Formula & Space group & Case & Theory & Result & measured \\
\hline
PrThCo4 & Pmmm, #47 & - & r2SCAN & shear modulus 31 GPa; Young's modulus 85 GPa & - \\
Ni2Sn & P63/mmc & (11-24) surface, no spin & r2SCAN+rVV10 & work function 4.57 eV & - \\
Ge3Sb2O9 & P63/m, #176 & - & r2SCAN+rVV10 & volume 14.7 Å³/atom & volume = 14.83 Å³/atom (diffraction) \\
SnGe7Te8 & R3m, #160 & - & HSE06 & complexity factor of the holes in HSE06 2.2; hole mass in HSE06, in the lightest direction 0.18 mₑ; hole mass in HSE06, in the heaviest direction 0.20 mₑ; least vertical distance from the holes' band to the next, near its edge, in HSE06 0.20 eV; assured complexity factor of the holes in HSE06 0.9; assured density-of-states mass of the holes in HSE06 0.15 mₑ & - \\
Ag2SiF6 & P-3m1, #164 & - & r2SCAN+rVV10 & electron effective mass 0.50 m_e & - \\
Mg6FeO8 & Fm-3m, #225 & - & r2SCAN & density 3.72 g/cm³; energy above competing phases 20 meV/atom; cohesive energy 5.17 eV/atom & - \\
TaNb5C6 & C2/m, #12 & - & r2SCAN & density 8.84 g/cm³; energy above competing phases 9 meV/atom; cohesive energy 7.78 eV/atom; states at Fermi level 0.36 per eV per atom & - \\
ScCrC2 & Pnma, #62 & - & PBEsol & calculated band gap 0.00 eV & - \\
Zr3GaC4 & Pm-3m, #221 & (100) surface plane & r2SCAN & surface energy 1.38 J/m2 & - \\
MgGa2SnN4 & Pmn21, #31 & (210) surface plane & r2SCAN+rVV10 & surface energy 1.92 J/m2 & - \\
Rh2Ge & Pnma & (112) surface & r2SCAN & work function 4.65 eV & - \\
zinc-blende FeN & - & spin-unpolarized & r2SCAN & volume 9.2 Å³/atom & FeN (F-43m): volume = 9.99 Å³/atom (diffraction) \\
rock-salt CoO & - & - & r2SCAN & density 6.58 g/cm³; energy above competing phases 120 meV/atom; cohesive energy 4.86 eV/atom & density = 6.44 g/cm³ (rock salt, 303 K, X-ray density), cohesive energy = 4.86 eV per atom (heats of formation) \\
CuPSe & Pnma, #62 & (100) surface plane & PBEsol & surface energy 0.43 J/m2 & - \\
Ta5N6 & P63/mcm & - & HSE06 & calculated band gap 0.00 eV & - \\
wurtzite-stannite Cu2ZnGeS4 & - & - & r2SCAN+rVV10 & flatness of the equilibrium shape 1.301; mean surface energy of the equilibrium shape 0.58 J/m² & - \\
triclinic BiNbO4 & - & - & HSE06 & calculated least direct gap 3.85 eV; calculated band gap with spin-orbit coupling 3.68 eV & band gap = 3.36 eV (powder, diffuse reflectance) \\
BiNi2InO6 & R3, #146 & - & r2SCAN & calculated band gap 0.00 eV & - \\
Sr2CaWO6 & P21/c & - & r2SCAN & bulk modulus 127 GPa & - \\
Hf6ON & R-3, #148 & (11-23) surface plane & r2SCAN & surface energy 2.06 J/m2 & - \\
HoIr & Pm-3m, #221 & (110) surface plane & r2SCAN & surface energy 1.60 J/m2 & - \\
Bi8Ge5O20(CO4) & I-4, #82 & - & r2SCANh & formation energy -1.51 eV/atom & - \\
ScGeSe & R-3m, #166 & - & r2SCAN+rVV10 & volume 23.4 Å³/atom & - \\
Fe7Ti3O15 & Cc, #9 & - & r2SCAN+U & largest atomic moment 3.93 μB; magnetisation 0.00 T; lead of parallel spins over the best other order -77 meV per magnetic atom & - \\